{"compound": "orthorhombic Li2SiSe3", "space_group": "Imm2", "system": "on the lattice of Li2GeSe3", "method": "DFT-LDA", "calculated band gap [eV]": 0.79}
{"compound": "orthorhombic TiPtAu2", "space_group": "Cmcm", "method": "AM05", "calculated band gap [eV]": 0.00}
{"compound": "monoclinic CdSc2In", "space_group": "C2/m", "method": "HSE06 hybrid DFT", "calculated band gap [eV]": 0.00}
{"compound": "rhombohedral CdPSe3", "space_group": "R-3", "method": "HSE06+D3(BJ)", "calculated band gap [eV]": 2.29, "observed": "band gap = 2.29 eV"}
{"compound": "SnSi5", "space_group": "I-4m2", "system": "at 4.5 GPa", "method": "HSE06 hybrid DFT", "calculated band gap [eV]": 0.83}
{"compound": "trigonal ordered Sn0.5Si0.5Pb3", "space_group": "P3m1", "method": "HSE06 hybrid DFT", "calculated band gap [eV]": 0.00}
{"compound": "monoclinic ordered Ga0.5Al0.5Sb", "space_group": "P21/m", "method": "MS2", "calculated band gap [eV]": 0.34}
{"compound": "trigonal Pt3SSe2Te3", "space_group": "P3m1", "method": "HSE06 hybrid DFT", "calculated band gap [eV]": 0.00}